formula	space group	system	method	remark	result	lab value
WNbTa4 (110) surface	P4/mmm, no. 123	9.2-Å-thick slab	r2SCAN+SOC	doubtful	density of states within about 0.2 eV of the Fermi level 1.031 states/eV per atom	-
Sr2ZnO2I2	I4/mmm	sheet, 1 layer	r2SCAN+D3(BJ)	-	energy of formation -2.26 eV/atom	-
SnRhU	P-62m, no. 189	-	LDA	-	density of states within about 0.4 eV of the Fermi level 2.081 states/eV per atom; spin polarisation near the Fermi level 74.03 %; largest spin moment on one atom 1.958 μB	ordered moment = 2.1 μB (for U, neutron scattering)
Ti2PdSi2	P4/mbm	neutral Si-on-Ti antisite, 30-atom cell	r2SCAN	-	density of states within about 0.4 eV of the Fermi level 0.554 states/eV per atom	-